CuAl2-type Ta2Ni / HISS / mean atomic volume 15 Å3/atom; vs measured: volume 15.55 Å³/atom (diffraction)
Sc2HfAg [P4/mmm] / vdW-DF3-opt2 / E_f -0.2 eV atom⁻¹
Na2CdSnTe4 [I-4], on the lattice of Na2ZnSnTe4 / MACE-MPA-0 (machine-learned potential) / lowest ω_opt(Γ) (< 0 if imaginary) 23.13 1/cm
NaInGeF6 [P312], on the lattice of NaInSnF6 / r²SCAN0+SOC / calculated electronic band gap 6.0 eV
MgTa2Zr [P4mm] / LAK (remark: doubtful) / mean carrier speed at the Fermi energy 2.808 10⁵ m/s
ordered Al0.75In0.25N [P-43m] / N12 / max. Γ phonon freq. (computed cell) 694.7 1/cm / AlN–InN mixing energy (F-43m endmembers as reference) 64.35 meV/atom
InLiSn [F-43m] / OFR2 / mean atomic volume 22 Å3/atom; vs measured: volume 24.80 Å³/atom (diffraction)
CaYPd4Mg2 [P-6m2] / DFT (r2SCAN) / density of states within about 0.2 eV of the Fermi energy 0.389 states/eV per atom